Simulation summary

According to anisotropic Eliashberg theory in r2SCAN, MgIrSb [F-43m] has a superconducting transition temperature from anisotropic Eliashberg theory with the r2SCAN functional of 1.6 K.
At the anisotropic Eliashberg theory in r2SCAN level, L1₁-ordered PtCu shows a superconducting transition temperature from anisotropic Eliashberg theory with the r2SCAN functional of 0.0 K.
According to anisotropic Eliashberg theory in r2SCAN, RbIrAs [P4/nmm] has a superconducting transition temperature from anisotropic Eliashberg theory with the r2SCAN functional of 0.3 K.
At the anisotropic Eliashberg theory in r2SCAN level, orthorhombic LiN [No. 71] shows a superconducting transition temperature from anisotropic Eliashberg theory with the r2SCAN functional of 0.0 K.
According to anisotropic Eliashberg theory in r2SCAN, tetragonal PtTl2 [No. 140] has a superconducting transition temperature from anisotropic Eliashberg theory with the r2SCAN functional of 2.3 K. In experiments on PtTl2 (I4/mcm), the superconducting temperature is 1.58 K (C16).
At the anisotropic Eliashberg theory in r2SCAN level, tetragonal Sc3BN [No. 107] shows a superconducting transition temperature from anisotropic Eliashberg theory with the r2SCAN functional of 11.6 K.
According to anisotropic Eliashberg theory in r2SCAN, tetragonal Pd2AgH2 [No. 139] has a superconducting transition temperature from anisotropic Eliashberg theory with the r2SCAN functional of 0.0 K.
At the anisotropic Eliashberg theory in r2SCAN level, tetragonal SnP shows a superconducting transition temperature from anisotropic Eliashberg theory with the r2SCAN functional of 0.2 K. In the lab, SnP (Fm-3m) shows a superconducting temperature of 2.8 K.
At the anisotropic Eliashberg theory in r2SCAN level, PdAu2 [I4/mmm] shows a superconducting transition temperature from anisotropic Eliashberg theory with the r2SCAN functional of 0.0 K.
At the anisotropic Eliashberg theory in r2SCAN level, hexagonal SmRh3B2 [No. 191] shows a superconducting transition temperature from anisotropic Eliashberg theory with the r2SCAN functional of 5.2 K.
According to anisotropic Eliashberg theory in r2SCAN, tetragonal Sr6Hg4Si [No. 123] has a superconducting transition temperature from anisotropic Eliashberg theory with the r2SCAN functional of 0.0 K.
At the anisotropic Eliashberg theory in r2SCAN level, Nb12AlSiSb2 [Fm-3] shows a superconducting transition temperature from anisotropic Eliashberg theory with the r2SCAN functional of 18.7 K.
According to anisotropic Eliashberg theory in r2SCAN, hexagonal NaInPb6 [No. 187] has a superconducting transition temperature from anisotropic Eliashberg theory with the r2SCAN functional of 5.9 K.
At the anisotropic Eliashberg theory in r2SCAN level, cubic Lu3Th [No. 221] shows a superconducting transition temperature from anisotropic Eliashberg theory with the r2SCAN functional of 1.7 K.
According to anisotropic Eliashberg theory in r2SCAN, tetragonal ThPtSi3 [No. 107] has a superconducting transition temperature from anisotropic Eliashberg theory with the r2SCAN functional of 2.0 K.
At the anisotropic Eliashberg theory in r2SCAN level, hexagonal ThIrSi [No. 194] shows a superconducting transition temperature from anisotropic Eliashberg theory with the r2SCAN functional of 13.6 K. When ThIrSi (tetragonal, I41md) is measured, the superconducting temperature is 6.5 K.